compound	space group	case	method	remark	result	observed
Sc3AsSeS	Imm2	-	HSE06	-	density of electronic states g(E) within roughly 0.2 eV on either side of the Fermi level 0.361 states/eV per atom	-
rocksalt calcium oxide	-	+2.4% uniaxial strain along [110]	PBE0	-	theoretical bandgap 5.96 eV	unstrained CaO (Fm-3m): band gap = 7.0 eV
Fe9Co2Ni	P4/mmm, no. 123	-	SevenNet-0 (machine-learned potential)	-	bulk elastic modulus 206 GPa	-
Mo4Al	I4/m, no. 87	-	PBEsol	-	lowest optical phonon frequency at Γ (imaginary shown as negative) 183.4 1/cm	-
BaCuF6	R-3m, no. 166	-	SevenNet-0 (machine-learned potential)	-	cell volume per atom 14.2 Å³/atom	-
In2GaSe2S	P3m1, no. 156	-	r2SCAN+D4	-	mh* (harmonic average over directions) 0.294 m_0	-
V2Mn3CoGa2	R3m	-	r2SCAN	doubtful	magnetization M 0.96 μB per atom	-
C12H4F4Cl2O2	P-1, no. 2	at 4 GPa	HSE06+D3(BJ)	-	theoretical bandgap 1.88 eV	-
SrIrGe3	I4mm, no. 107	-0.75% uniaxial strain along [110]	PBEsol	-	density of electronic states g(E) within roughly 0.2 eV on either side of the Fermi level 0.336 states/eV per atom; energy difference ΔE with respect to the unstrained lattice 0.408 meV/atom; uniaxial normal stress (compression negative) -0.851 GPa	-
L12 titanium trialuminide	-	-0.75% biaxial strain in the (001) plane	MACE-MPA-0 (machine-learned potential)	-	cell volume per atom 15.4 Å³/atom	-
Mn3Ga	Pmm2, no. 25	-	MACE-MPA-0 (machine-learned potential)	-	heat of formation -0.03 eV atom⁻¹	-
MoCr2Ge	Ama2, no. 40	at 6 GPa	PBEsol	-	density of electronic states g(E) within roughly 0.2 eV on either side of the Fermi level 0.689 states/eV per atom	-
Zr6CrAs2	P-62m, no. 189	at 5 GPa	optB88-vdW	-	density of electronic states g(E) within roughly 0.2 eV on either side of the Fermi level 0.815 states/eV per atom	-
NaAgCdSeS	P3m1, no. 156	+1.5% uniaxial strain along [1-100]	r2SCAN	-	cell volume per atom 23.0 Å³/atom	-
MnCoZrSi2	I-4m2, no. 119	-	optB86b-vdW+SOC	-	magnetization M 0.31 μB per atom	-
Ga5N2PSb2	R3m, no. 160	at 5 GPa	BEEF-vdW	-	density of electronic states g(E) within roughly 0.2 eV on either side of the Fermi level 0.163 states/eV per atom	-
AgSn	Pm-3m, no. 221	-	PET-MAD-S 1.6 (machine-learned potential)	-	heat of formation 0.21 eV atom⁻¹	-
PdSiSe3	C2/m, no. 12	-2% uniaxial strain along [100]	r2SCAN+rVV10	-	longest Si bond length in the first coordination shell 2.306 angstrom	-
BaZnPbGa2	Imm2	-	HSE06	-	bulk elastic modulus 44 GPa	-
ZrCo2P2	I4/mmm, no. 139	-	r2SCAN	-	density of electronic states g(E) within roughly 0.2 eV on either side of the Fermi level 0.324 states/eV per atom; spin polarization P close to the Fermi level -14.11 %; maximum site-projected spin moment 0.708 μ_B	-
Y3CoZn2Al3	P-62m, no. 189	-	SevenNet-l3i5 (machine-learned potential)	without LO-TO splitting	highest phonon wavenumber at q = 0 (without LO–TO splitting) 269 1/cm	-
Na3CrH6	C2/m, no. 12	-1.5% biaxial strain in the (001) plane	B3LYP	-	theoretical bandgap 4.71 eV	-
Ge2Sn3C3	Pm, no. 6	+1.5% uniaxial strain along [100]	PET-OMAD-S (machine-learned potential)	-	cell volume per atom 17.7 Å³/atom	-
CoPtPd2Si5	P3m1, no. 156	-3% uniaxial strain along [0001]	r2SCAN	-	lattice parameter a 3.781 angstrom; unit-cell parameter c 11.00 angstrom; density ρ 7.401 g/cm³; average nearest-neighbor distance ⟨dNN⟩ 2.340 angstrom; shortest Co–neighbor distance in the first coordination shell 2.136 angstrom; longest Co bond length in the first coordination shell 2.622 angstrom	-
Ca2CdO2I2	C2/m, no. 12	-	r2SCAN	-	photon energy at which the absorption coefficient reaches 10 μm⁻¹ 4.253 eV; reflectance (589 nm) 13.85 %; index of refraction n for 589 nm light 2.185; 589 nm extinction coefficient 0.000; index of refraction n for 193 nm light 2.554; 193 nm extinction coefficient 1.764	-
La2S2HF	Pmmn	-	HSE06	-	density ρ 5.339 g/cm³; average nearest-neighbor distance ⟨dNN⟩ 2.552 angstrom	-
TaMoCN	P3m1, no. 156	-	PBEsol	-	heat of formation -0.57 eV atom⁻¹	-
Pb2SnI6	R-3m, no. 166	-	r2SCAN+rVV10	-	density ρ 5.686 g/cm³; average nearest-neighbor distance ⟨dNN⟩ 3.223 angstrom; lattice parameter a 4.537 angstrom; unit-cell parameter c 63.63 angstrom; average nearest-neighbor distance at the 6-coordinate Pb site 3.236 angstrom	-
SrIrNi	Imma, no. 74	-	HSE12s+SOC	-	theoretical bandgap 0.00 eV	-
LiNb13O33	C2/m, no. 12	+1.5% shear strain between [100] and [010]	BEEF-vdW	doubtful: the cells may differ in a second way, such as a distortion that only some of them made, so their differences needn't come from the stated change	average electron effective mass 0.88 m_0	-
Ti4Mo3	C2/m, no. 12	-	SevenNet-l3i5 (machine-learned potential)	without LO-TO splitting	highest phonon wavenumber at q = 0 (without LO–TO splitting) 242 1/cm	-
KMnVF6	P312, no. 149	-	HSE06	-	maximum site-projected spin moment 4.651 μ_B	-